Formula & Symmetry & Case & Functional & Remark & Result & measured \\
\hline
ZnSiN2 & R3m & - & PBEsol & - & volume 10 Å³/atom & - \\
yttrium cobalt molybdenum oxide Y2CoMoO6 & R-3 & - & vdW-DF-cx & not the ground state & magnetic moment 0.3 μB/atom & - \\
MgRuCo2C & P4/mmm & - & r2SCAN & - & density of states within about 0.2 eV of the Fermi level 0.587 states/eV per atom; spin polarisation near the Fermi level -76.57 %; shear modulus (Hill average) 63.17 GPa; Young's modulus (Hill average) 164.8 GPa; elastic constant C11 233.6 GPa; elastic constant C12 105.9 GPa & - \\
chalcopyrite ZnSnSb2 & - & +2.4% axial strain along [110] at fixed cross-section & PET-MAD-S 1.6 (machine-learned potential) & - & energy relative to the unstrained cell 4.146 meV/atom; uniaxial stress, positive in tension 1.791 GPa & - \\
MoSi2-type Cr2Al & - & under 4 GPa pressure & optB88-vdW & - & volume 12 Å³/atom & - \\
PdTaF6 & Fm-3m & at 4 GPa & PBEsol & - & calculated band gap 0.0 eV & - \\
AuIn2 & Fm-3m & +5.4% shear strain between [001] and [110] & PBEsol & doubtful: the k-mesh, or the interpolation on it, may be too coarse & density of states within about 0.2 eV of the Fermi level 0.350 states/eV per atom; mean Fermi velocity 11.10 10⁵ m/s & - \\
beta-cristobalite-type GeO2 & I-42d & - & HSE06+BSE & - & binding energy of the lowest direct exciton 1.325 eV; energy of the lowest bright exciton 4.644 eV; refractive index at 589 nm with excitons 1.693 & GeO2 (amorphous): refractive index = 1.607 (at 589 nm) \\
magnesium vanadium oxide MgV5O12 & C2 & -1% [100] uniaxial strain & HSE06 & - & lattice constant a 9.897 Å; lattice constant b 9.071 Å; lattice constant c 5.781 Å; density 3.215 g/cm³; mean distance to the nearest neighbour 1.713 Å; shortest distance from Mg to its first shell of neighbours 2.048 Å & - \\
Ga3PAsSb & P3m1 & - & r2SCAN & - & formation energy -0.3 eV/atom & - \\
C26H8I2F14N2O4 & P-1 & - & HISS+SOC & - & electron effective mass 2.93 m_e & - \\
barium nickel oxide Ba6Ni5O15 & R32 & - & optB88-vdW & - & magnetic moment 0.1 μB/atom & - \\
Sn3Ge5Si6 & Cm & - & r2SCAN & - & volume 24 Å³/atom & - \\
Y2Re2CSi2 & C2/m & at 12 GPa & LDA & - & density of states within about 0.2 eV of the Fermi level 0.519 states/eV per atom & - \\
YNbO4 & I41/amd & - & DD-r2SCANH & - & calculated band gap 6.7 eV & YNbO4 (C2/c): optical gap = 4.3 eV (luminescence excitation spectrum) \\
TiCo2PtAl2 & Amm2 & - & r2SCAN & - & density 8.738 g/cm³; mean distance to the nearest neighbour 2.527 Å; lattice constant a 3.010 Å; lattice constant b 4.179 Å; lattice constant c 12.53 Å; mean distance from the Pt site to its 8 nearest neighbours 2.614 Å & - \\
In4BN4As & R3m & - & rev-vdW-DF2 & - & volume 16 Å³/atom & - \\
Mn-Fe-Co-Ni compound MnFe4Co2Ni & I4/mmm & - & PBEsol & - & lattice constant a 5.608 Å; lattice constant c 5.608 Å; density 8.566 g/cm³; mean distance to the nearest neighbour 2.428 Å & - \\
C5FeO5 & C2/c & under 0.5 GPa pressure & r2SCAN+D3(BJ) & - & volume 14 Å³/atom & C5FeO5 (C2/c) at ambient pressure: volume = 16.01 Å³/atom (diffraction) \\
Si2CN4 & Aea2 & (010) in-plane biaxial strain of -1.5% & DD-r2SCANH & - & calculated band gap 7.3 eV & - \\
Ag4HF3 & Pm-3m & - & MN12-L & - & hole mass (harmonic mean over directions) 0.618 m_e & - \\
Ni3In2 & P-3m1 & - & SG4 & - & density of states within about 0.2 eV of the Fermi level 0.829 states/eV per atom & - \\
vanadium silver oxide V2AgO6 & P-1 & - & PBEsol & - & formation energy -1.9 eV/atom & - \\
C4Cl3CoO4Ge & R3 & - & rVV10 & - & lowest optical phonon at the zone centre (negative if imaginary) 56.83 cm⁻¹ & - \\
Ga4Al3P6As & R3m & - & revTPSS & - & calculated smallest direct gap 1.740 eV & - \\
WPd2Ag & P4/mmm & at 16 GPa & AM05 & - & density of states within about 0.2 eV of the Fermi level 0.928 states/eV per atom; mean Fermi velocity 3.731 10⁵ m/s & - \\
LaSeI & Pnma & - & PBEsol & doubtful: the result may have an error that comes from the set-up or the analysis & volume 40 Å³/atom & - \\
Hf2GeSiO8 & P2/m & - & MACE-MPA-0 (machine-learned potential) & - & shear modulus (Hill average) 114.6 GPa; Young's modulus (Hill average) 290.6 GPa; Poisson's ratio (Hill average) 0.268; longitudinal speed of sound in a polycrystal 6.909 km/s; transverse speed of sound in a polycrystal 3.889 km/s; elastic Debye temperature 584.7 K & - \\
scandium copper silicide ScCu2Si2 & I4/mmm & under 16 GPa pressure & PBEsol & - & volume 13 Å³/atom & - \\
vacancy-ordered double perovskite Cs2PtCl6 & - & +1.6% [110] uniaxial strain & GW (G0W0@r2SCAN) & - & calculated smallest direct gap 4.561 eV & unstrained Cs2PtCl6 (Fm-3m): optical gap = 2.16 eV (powder) \\
Co-Ga compound Co5Ga6 & Immm & - & MS-PBEl & doubtful: it includes the strain energy of another functional's geometry & formation energy -0.3 eV/atom & - \\
neptunium phosphide NpP2 & P4/nmm & - & HSE06 & - & magnetic moment 1.0 μB/atom & - \\